DFT results

Crystal	Symmetry	Method	Bulk modulus B [GPa]	lab value
LaBi	Fm-3m	r2SCAN+rVV10	53	bulk modulus 52 GPa (rock salt (B1), powder, high-pressure synchrotron XRD)
ZrRhGe	Pnma	DFT-r2SCAN	178	-
ScNiP	Pnma	DFT-r2SCAN	158	-
MgCd2S3	Cmc21	DFT-r2SCAN	60	-
Zr₆CuO	P1̄	DFT-r2SCAN	115	-
Zn3Al2Te6	R3	DFT-r2SCAN	36	-
ScZrN2	R-3m	DFT-r2SCAN	237	-
Sc5GeTe4	I4/m	r2SCAN+rVV10	69	-
Mg2Ir5SiB2	P4/mbm	DFT-r2SCAN	259	-
Ba₈Zr₃Sb₄O₂₄	I4/mmm	DFT-r2SCAN	138	-
Chevrel-phase Mo₃Te₄	-	DFT-r2SCAN	37	-
CaZrSb	P4/nmm	DFT-r2SCAN	64	-
CaCu2O2	I41/amd	DFT-r2SCAN	92	-
Y₃BiO₇	Cmcm	DFT-r2SCAN	157	-
La₂CrO₆	C2/c	r2SCAN+rVV10	114	-
Ti₃VC₄	R3̄m	DFT-r2SCAN	278	-
Ca2PI	R-3m	r2SCAN+rVV10	38	-
La₃Ni₄P₄	Immm	DFT-r2SCAN	120	-
Y3Rh2Si3	Cmcm	DFT-r2SCAN	115	-
La₃InTe₂	Immm	r2SCAN+rVV10	54	-
rocksalt CeSb	-	DFT-r2SCAN	52	bulk modulus 71.5 GPa (powder, high-pressure X-ray diffraction)
TaNbC₂	R3̄m	DFT-r2SCAN	325	-
Ba2Cu2O3	C2/m	DFT-r2SCAN	52	-
Mg₂Sn₂Sb₃N	C2	DFT-r2SCAN	50	-